First-principles data

With DFT (r2SCAN), we obtain for a (100)-oriented surface of Pb2MgTeO6 [Fm-3m] (terminated by half a plane of Pb2O2 over MgTeO4, from the bulk band edges) an electron affinity of 3.02 eV. Calculations on the (100) surface of Sc4SeS5 [C2/m] (ending in Sc over 2 S, from the bulk band edges) with DFT (r2SCAN) yield an electron affinity of 5.15 eV. With DFT (r2SCAN), we obtain for the (001) surface of Cu2Te2O5Cl2 [P-4] (ending in Cu2O2 over 2 Cl, from the bulk band edges) an electron affinity of 5.59 eV. With hybrid DFT (HSE06), we obtain for a (001)-oriented surface of Ba5Sb2OSe [P4/mmm] (terminated by BaSe over Ba, from the bulk band edges) an electron affinity of 2.40 eV. With hybrid DFT (HSE06), we obtain for a (101)-oriented surface of α-tin selenide (terminated by half a plane of Sn over Sn, from the bulk band edges) an electron affinity of 3.77 eV. Experimentally, SnSe (orthorhombic (GeS-type, Pnma)) has an electron affinity of 4.03 eV ((100) face, photoemission plus optical absorption). Calculations on a (001)-oriented surface of Sr2Sn [Pnma] (terminated by Sr over Sn, from the bulk band edges) with hybrid DFT (HSE06) yield an electron affinity of 1.99 eV. Calculations on the (130) surface of La3AlO6 [Cmc21] (ending in O over La, from the bulk band edges) with DFT (r2SCAN) yield an electron affinity of 0.16 eV. Calculations on the (010) surface of BaAl4O7 [Pnma] (ending in Al over 2 O, from the bulk band edges) with hybrid DFT (HSE06) yield an electron affinity of 2.02 eV.